Calculated properties

With r2SCAN meta-GGA, we obtain for the (112) surface of tetragonal Mo2B in I4/mcm a surface energy per unit area of 3.2 J m-2.
Calculations on Ba$_2$Sc$_8$Pd$_7$Sb$_8$S$_2$ in P$\bar{4}$m2 with r2SCAN meta-GGA yield a cell volume per atom of 23 Å3/atom.
Calculations on Cs$_8$NaLi$_3$Ge$_{12}$As$_4$ in R3 with HSE06 hybrid DFT yield a calculated bandgap energy of 2.2 eV.
With GW (G₀W₀@r²SCAN), we obtain for RbBO$_2$ in R$\bar{3}$c a calculated bandgap energy of 7.3 eV.
Calculations on Pb$_{26}$BeS$_{27}$ in P3m1 with HSE06 hybrid DFT yield a calculated bandgap energy of 1.0 eV.
Calculations on Ta$_6$V$_8$Ge$_3$C$_{10}$As$_3$ in Pm with r2SCAN meta-GGA yield a shear elastic modulus of 118 GPa and an elastic modulus of 301 GPa.
With r2SCAN meta-GGA, we obtain for Mg2TaN3 in Fddd a bulk modulus K of 202 GPa.
Calculations on CaSiN$_2$ in I$\bar{4}$2d with r2SCAN meta-GGA yield a calculated bandgap energy of 4.5 eV. Experiment gives CaSiN2 (Pbca) an optical gap of 4.5 eV (at an unstated temperature, by diffuse reflectance).
With r²SCAN+rVV10, we obtain for Cs$_2$Cu$_2$TiGeO$_6$ in P2$_1$/m a net spin moment of 0.0 Bohr magnetons per atom.
Calculations on IrAl$_2$ in Fm$\bar{3}$m with r2SCAN meta-GGA yield a formation enthalpy of -0.8 eV/atom.
With r2SCAN meta-GGA, we obtain for Zr$_3$Ru$_{12}$AlC$_4$ in Cmmm a formation enthalpy of -0.3 eV/atom.
Calculations on Fe$_{12}$GeSi$_8$Te$_3$ in P4mm with r2SCAN meta-GGA yield a calculated bandgap energy of 0.0 eV.
Calculations on As$_2$O$_5$ in C2/c with r2SCAN meta-GGA yield a cell volume per atom of 11 Å3/atom. As measured, As2O5 (P212121) has a volume of 12.07 Å³/atom (diffraction).
Calculations on Al$_2$SbAs in Pmn2$_1$ with the study of doping limits (r²SCAN+rVV10, against HSE06's band edges) yield an E$_F$ − E$_V$ at the p-type doping limit of -0.98 eV and an E$_{CBM}$ − E$_{pin}$ for n-type doping of -0.22 eV.
With r2SCAN meta-GGA, we obtain for ZnBeSi$_2$N$_4$ in Pna2$_1$ a net spin moment of 0.0 Bohr magnetons per atom.
With r2SCAN meta-GGA, we obtain for a dilute O impurity in Sc$_4$TiN$_4$ in I4/m a solution energy of O on the N site of -6.35 eV, a solution energy of O on the N site at saturation of 0.66 eV and a relaxation volume of O on the N site of -0.8 Å3.
Calculations on MgHg$_2$S$_3$ in Imm2 with the study of doping limits (r²SCAN+rVV10, against HSE06's band edges) yield an E$_{CBM}$ − E$_{pin}$ for n-type doping of -0.34 eV and an E$_F$ − E$_V$ at the p-type doping limit of 0.31 eV.
With r²SCAN+rVV10, we obtain for CaGaAlTe4 in I-4 a shear elastic modulus of 9 GPa and an elastic modulus of 25 GPa.
With r²SCAN+rVV10, we obtain for CuMg3AlTe5 in P3m1 a formation enthalpy of -0.7 eV/atom.
With DFT-LDA, we obtain for AgBi$_2$Te$_4$ in R$\bar{3}$m a shear elastic modulus of 12 GPa and an elastic modulus of 33 GPa.
With r2SCAN meta-GGA, we obtain for LiAlSiC$_2$ in P2$_1$/c a theoretical density of 2.67 g/cm³, an energy above the convex hull of competing phases of 82 meV atom⁻¹ and a cohesive energy of the solid of 5.19 eV/atom.
Calculations on Ti$_2$MoSi in F$\bar{4}$3m with r2SCAN meta-GGA yield a maximum local magnetic moment of 0.46 μB, a saturation magnetic polarisation J$_s$ of 0.04 T and an abs(P(E$_F$)) of 20 %.
With r²SCAN, with faces that a learned potential relaxed and DFT didn't, we obtain for BaBiO$_3$ in P2$_1$/c a 5 nm particle formation energy from slabs optimized with a machine learning potential rather than DFT of -1.838 eV/atom.
Calculations on the (100) surface of Re$_2$Se$_3$S in P$\bar{1}$ with r2SCAN meta-GGA yield an ionization potential (IP) of 5.4 eV.
With r2SCAN meta-GGA, we obtain for Ni$_9$Be$_3$Si$_4$ in P4/mmm a shear elastic modulus of 63 GPa and an elastic modulus of 171 GPa.
With r²SCAN+rVV10, with faces that a learned potential relaxed and DFT didn't, we obtain for NaAl$_3$As$_2$Te$_2$ in P$\bar{4}$m2 (face: (1 1 4)) a 5 nm particle formation energy from slabs optimized with a machine learning potential rather than DFT of -0.540 eV/atom.
With r2SCAN meta-GGA, we obtain for Ca$_7$Mn$_{16}$BeAs$_{16}$ in Pm a shear elastic modulus of 36 GPa and an elastic modulus of 90 GPa.
Calculations on Y$_5$Bi$_2$InS$_{12}$ in C2/c with HSE06 hybrid DFT yield a calculated lowest direct bandgap of 2.20 eV and a theoretical density of 4.39 g/cm³.
With r2SCAN meta-GGA, we obtain for stillwellite-type LaSiBO$_5$ in P3$_1$ a net spin moment of 0.0 Bohr magnetons per atom.
Calculations on Ba$_8$ZrTi$_7$O$_{24}$ in I4mm with r2SCAN meta-GGA yield a cell volume per atom of 13 Å3/atom.
With r2SCAN meta-GGA, we obtain for CoGa$_3$Si$_2$O$_{10}$ in P2$_1$2$_1$2 a net spin moment of 0.0 Bohr magnetons per atom.
With r2SCAN meta-GGA, we obtain for the (110) surface of TiSi$_{15}$C$_{16}$ in I$\bar{4}$3m a r2SCAN-calculated energy of nondissociative adsorption of CH$_4$ of -0.39 eV.